Computed values

According to DFT (r2SCAN), Ti$_3$MoN$_2$ in No. 44 (-1.5% uniaxial strain along [001]) has a lattice parameter a of 4.205 Å, a b-axis length of 4.173 Å, a c-axis lattice parameter of 8.467 Å, a density of 5.982 g/cm3, a mean nearest-neighbor separation of 2.014 Å and a minimum first-shell distance around N of 1.969 Å.
According to RPBE, Fe$_3$Co$_2$Mn in No. 123 has a density of states within about 0.2 eV of the Fermi energy of 0.777 states/eV per atom, a spin polarisation in the vicinity of the Fermi level of 26.38 % and a maximum spin magnetic moment on a single atom of 2.833 Bohr magnetons.
According to PBE0@PBE, alpha-quartz SiO2 in P3221 has a calculated E$_g$^dir of 8.743 eV. Measurements on SiO2 (P42/mnm) find an optical gap of 8.75 eV (single crystal, 290 K, optical absorption threshold).
According to DFT (PBEsol), an isolated sheet of germanium(II) telluride (GeTe) has an ionisation energy of 4.09 eV.
At the RPBE level, B2 MnZn (+0.8% biaxial strain in the (001) plane) shows a net spin moment of 0.00 μ_B/atom.
At the SevenNet-l3i5 (machine-learned potential) level, Zr$_3$CN$_2$ in No. 12 (C2/m order with 50% unlike pairs) shows a volume of 12.6 Å3/atom.
According to rev-vdW-DF2, Bi1 Ge1 Sb1 Te4 in No. 160 (under biaxial strain of +1% in the (0001) plane) has a volume of 32.2 Å3/atom.
At the DFT (PBEsol) level, reidite (zirconium(IV) silicate) (+2% biaxial strain in the (100) plane, other dimensions held) (remark: doubtful) shows an electron band mass of 3.43 m0.
According to DFT (r2SCAN), an isolated sheet of boron monophosphide (BP) has an ionisation energy of 5.25 eV.
According to DFT (r2SCAN), osbornite (titanium(III) nitride) (remark: without LO-TO splitting) has a highest-frequency Γ mode without LO–TO splitting of 520 cm⁻¹.
According to DFT (PBEsol), fluorite-type PtGa$_2$ in No. 225 has a formation energy of -0.58 eV atom⁻¹.
At the optB88-vdW level, WNbSe2Te2 in P3m1 shows a calculated E$_g$ of 0.00 eV.